Computed values

## Tl2ReF6 (space group Fm-3m)
r2SCAN+rVV10 results
bulk modulus: 27 GPa

## ordered inverse spinel magnesium orthostannate (space group P4_122)
PBE0 results
band gap by PBE0: 5.47 eV

## La2IrO6 (space group P21/c)
r2SCAN results
volume: 15 Å³/atom

## Hf2TiV3 (space group P63/mmc)
PBE results
volume: 17 Å³/atom

## SrTiGeO5 (space group C2/c)
r2SCAN results
density: 4.69 g/cm³
energy above competing phases: -17 meV/atom
cohesive energy: 5.93 eV/atom

## MnFe2V3O12 (space group Cc)
r2SCAN+U results
formation energy: -2.1 eV/atom

## CaRh2Al2 (space group P-3m1)
PBE results
formation energy: -0.5 eV/atom

## NaCl-type yttrium arsenide
r2SCAN results
volume: 25 Å³/atom
experiment: volume = 24.21 Å³/atom (diffraction)